Computed values

DFT-LDA run on BN [No. 187], sheet, 5L finished: E_vac − E_VBM = 6.05 eV
PET-OMat-S (machine-learned potential) run on MoWSi2O8 [No. 71] finished: Hill shear modulus = 123.1 GPa, Hill-averaged Young's modulus = 311.1 GPa, highest zone-center phonon frequency of the computed cell = 837.8 cm⁻¹, E_mix (ref. MoSiO4 and WSiO4, both Cmmm) = -9.326 meV atom⁻¹, Hill-averaged Poisson ratio = 0.263, longitudinal wave speed cL in a polycrystal = 7.741 km/s
r2SCAN meta-GGA run on ordered Sn0.5Ge0.5 [No. 51] finished: cell parameter a = 4.310 angstrom, b-axis lattice constant = 4.338 angstrom, c-axis length = 6.177 angstrom, theoretical density = 5.502 g/cm^3, average distance from each atom to its closest neighbor = 2.599 angstrom, average nearest-neighbor distance around Sn (CN = 4) = 2.720 angstrom
DFT (PBE) run on paratellurite (TeO2) finished: cell parameter a = 4.976 angstrom, c-axis length = 7.628 angstrom; vs experimental value: a = 4.809, c = 7.61 Å (powder X-ray diffraction)
HSE06@PBE run on TlGaTe2 [I4/mcm], (100) surface, 8.4 Å film finished: electron affinity (EA) = 4.48 eV
PBE+D3(BJ) run on Bi3SbTe6 [No. 8], sheet, 1L finished: average distance from each atom to its closest neighbor = 3.056 angstrom, separation of the outermost nuclei along the surface normal = 7.563 angstrom, cell parameter a = 4.319 angstrom, b-axis lattice constant = 7.493 angstrom
PET-OMat-S (machine-learned potential) run on half-Heusler ScAuSn [No. 216], Sb dopant on a Sn site (Sb_{Sn}), on 1 of 8 sublattice sites finished: substitutional energy = 0.30 eV
DFT-LDA run on SnPb3O4 [No. 107], sheet, 1L (remark: doubtful) finished: E_vac − E_VBM = 4.35 eV
DFT (PBE) run on CuIrO3 [R-3c] finished: formation energy per atom = -0.58 eV per atom
DFT (PBE) run on Cu, substitutional Ag dopant (Ag_{Cu}), on 1 of 27 sublattice sites finished: substitutional energy = 0.45 eV
revTPSS run on AuAg3 [No. 194] (remark: doubtful) finished: DOS within ~0.4 eV of EF = 0.234 states/eV per atom
DFT (PBE) run on Cs2GeCl6, (111) film, ~11 Å thick finished: E_vac − E_VBM = 6.53 eV
DFT-LDA run on trigonal BaSi2 (remark: doubtful) finished: Fermi-surface average of vF = 5.478 10⁵ m/s
r2SCAN meta-GGA run on Al3Ga3P2As3Sb [No. 8] finished: orientationally averaged effective hole mass (harmonic average) = 0.257 m0, E_mix (ref. Ga6P2As3Sb and Al6P2As3Sb, both Cm) = -2.229 meV atom⁻¹
PET-OMat-S (machine-learned potential) run on TaTi3N4 [No. 164], neutral Ta on the Ti site (Ta_{Ti}) (site 2 of 2), 32-atom supercell, referenced to the pure elements finished: formation enthalpy = 1.08 eV
DFT (PBE) run on HfTa2C3 [No. 164], neutral Hf vacancy (V_{Hf}), supercell of 24 atoms finished: DOS within ~0.4 eV of EF = 0.260 states/eV per atom